Calculated properties

According to LDA, zinc-blende Si0.5Ge0.5 has a calculated band gap of 0.4 eV. In the lab, Si0.5Ge0.5 (alloy, amorphous) shows an optical gap of 1.43 eV (film, hydrogenated a-Si,Ge:H, about 50 at.% Ge, magnetron sputtered, Tauc plot).

According to vdW-DF-cx, BaSrRu2O6 (space group No. 38) (+1% uniaxial deformation along [001]) has a calculated band gap of 0.0 eV.

According to HSEsol, Ca3In2As4 (space group Pnnm) (+1.5% biaxial strain in the (010) plane) has a calculated band gap of 0.7 eV.

According to PBE, Bi2S2Te (space group No. 139) (pressure: 2 GPa) has a calculated band gap of 0.0 eV.

At the LDA level, BaPbZr2O6 (space group No. 38) shows a calculated band gap of 3.4 eV.

According to GW (G₀W₀@PBE), In2S3 (space group R-3c) (+1.6% biaxial strain in the (0001) plane) (remark: doubtful: the step to a band edge, which was taken from another method's bands, may not hold here) has a calculated band gap of 0.6 eV. In the lab, unstrained In2S3 (β, I41/amd) shows a band gap of 2.1 eV (indirect).

At the PBE level, RbNiP3O9 (space group R3) (remark: doubtful) shows a calculated band gap of 1.5 eV.

At the HSE06@PBE level, a 2D sheet of Hf3Se5S (under an in-plane biaxial strain of +0.8%) shows a calculated band gap of 1.7 eV.

According to RPBE, GeSn5 (space group No. 156) has a calculated band gap of 0.0 eV.

According to GLLB-SC, Pb4HgS4Se (space group No. 8) has a calculated band gap of 1.1 eV.

At the HSE06@PBE level, AlGaO3 (space group R3c) (-0.5% uniaxial strain along [0001]) shows a calculated band gap of 5.7 eV. In the lab, AlGaO3 (alloy, R-3c) shows a band gap of 6.45 eV (film, XPS energy-loss onset).

According to PBEsol, half-Heusler TiPtGe (space group F-43m) (+0.8% biaxial strain in the (001) plane) has a calculated band gap of 0.8 eV.